Simulation summary

In the lab, Cu2ZnSiSe4 (Pmn21) shows a smallest direct gap of 2.35 eV (wurtz-stannite, 300 K). According to HSE06, wurtzstannite Cu2ZnSiSe4 has a calculated E_g^dir of 1.68 eV.
At the HSE06 level, BaAl3O(BO3)3 in P213 shows a calculated E_g^dir of 6.25 eV.
According to r2SCAN, InRe3N6 in P63/mcm has a calculated E_g^dir of 0.56 eV.
At the HSE06 level, Be2Sn3Se3S3Cl4 in P-1 shows a calculated E_g^dir of 1.92 eV.
At the r2SCAN+U level, CeP2O7 in Pa-3 shows a calculated E_g^dir of 2.04 eV.
Experimentally, CuNb3O8 (P21/c) has a smallest direct gap of 1.45 eV (powder, optical absorption edge) and a band gap of 1.3 eV (300 K). At the HSE06 level, CuNb3O8 in Cmcm shows a calculated E_g^dir of 2.62 eV and a calculated band gap with SOC of 2.06 eV.
According to HSE06, Rb3CuSi4 in Pmmn has a calculated E_g^dir of 1.76 eV and a calculated band gap with SOC of 1.62 eV.
According to HSE06, BaSrZrO4 in Pnma has a calculated E_g^dir of 4.88 eV and a crystallographic density D_x of 5.61 g/cc.
According to HSE06, KBa2BiI2 in R-3m has a calculated E_g^dir of 1.76 eV and a calculated band gap with SOC of 1.22 eV.
According to HSE06, Al3RuO6 in C2 has a calculated E_g^dir of 2.07 eV and a calculated band gap with SOC of 1.84 eV.
At the HSE06 level, SrLaZnSbO6 in P-1 shows a calculated E_g^dir of 4.30 eV and a calculated band gap with SOC of 4.30 eV.
At the HSE06 level, PtP4F12 in I-43m shows a calculated E_g^dir of 6.40 eV.
According to r2SCAN, Ni5PtO8 in P4332 has a calculated E_g^dir of 0.38 eV.
According to r2SCAN+rVV10, CuAl3PN5 in P-421m has a calculated E_g^dir of 2.19 eV.
At the HSE06 level, Ac2MgSiN4 in Pnma shows a calculated E_g^dir of 1.93 eV and a calculated band gap with SOC of 1.72 eV.
According to HSE06, Sr6SnO8 in Fm-3m has a calculated E_g^dir of 4.05 eV.
According to HSE06, W3Te2Se4 in Cmcm has a calculated E_g^dir of 1.72 eV and a calculated band gap with SOC of 1.26 eV.
At the HSE06 level, Ag6Al5Si6BO24 in P1 shows a calculated E_g^dir of 4.02 eV, a calculated band gap with SOC of 3.95 eV, a crystallographic density D_x of 4.15 g/cc and an energy relative to competing phases of 17 meV atom⁻¹.
According to HSE06, SrB2O4 in Pbcn has a calculated E_g^dir of 6.94 eV.
At the HSE06 level, GeTa2Te4 in Pnnm shows a calculated E_g^dir of 0.66 eV.
At the HSE06 level, RaHfS3 in Pnma shows a calculated E_g^dir of 1.78 eV.
In experiments on Mg3P2 (Ia-3), the band gap is 1.6 eV (approximate value). At the HSE06 level, Mg3P2 in P42/nmc shows a calculated E_g^dir of 2.11 eV.
At the HSE06 level, tetragonal PbTiO3 in P4mm shows a calculated E_g^dir of 3.98 eV and a calculated band gap with SOC of 3.04 eV.
At the HSE06 level, CaPbGeO4 in Pnma shows a calculated E_g^dir of 4.29 eV.
Measurements on CaMg2N2 (P-3m1) find a band gap of 3.25 eV (powder, optical reflectance). According to HSE06, CaMg2N2 in P-3m1 has a calculated E_g^dir of 3.27 eV, a crystallographic density D_x of 2.97 g/cc and an energy relative to competing phases of -46 meV atom⁻¹.
At the HSE06 level, SrAlSiN3 in Cc shows a calculated E_g^dir of 4.74 eV.
According to HSE06, CaCdFeAlO5 in P212121 has a calculated E_g^dir of 3.41 eV.
According to r2SCAN+U+rVV10, Cu3O2(O2) in P-1 has a calculated E_g^dir of 1.38 eV.
At the r2SCAN+rVV10 level, CdSnF6 in P21/c (no spin) shows a calculated E_g^dir of 4.82 eV.
According to r2SCAN, LiMgAlSi3As6 in Cc has a calculated E_g^dir of 1.27 eV.
According to r2SCAN+rVV10, LiTlAgInSe4 in I-4 has a calculated E_g^dir of 0.68 eV.
According to r2SCAN, Cs2CaZrTe4 in P2/m has a calculated E_g^dir of 0.57 eV and a calculated band gap with SOC of 0.38 eV.